DFT results

We ran PBE+D3(BJ) on Al2SeS (P-6m2) and found that its V/N is 23 Å3/atom.

We ran Tersoff (force field) on trigonal Ge₅Si (P-3m1) (-2% biaxial strain in the (0001) plane) and found that its V/N is 21 Å3/atom.

We ran PET-MAD-S 1.6+D3(BJ) (machine-learned potential) on monoclinic GeSiO₄ (P2₁/c) (+0.75% uniaxial strain along [001]) and found that its V/N is 8 Å3/atom.

When hexagonal-diamond germanium (P6₃/mmc) (-2.4% biaxial strain in the (0001) plane) is calculated with PET-MAD-S 1.6 (machine-learned potential), the V/N is 22 Å3/atom. Measurements on unstrained Ge (Fd-3m) find a volume of 22.64 Å³/atom (298 K, diffraction).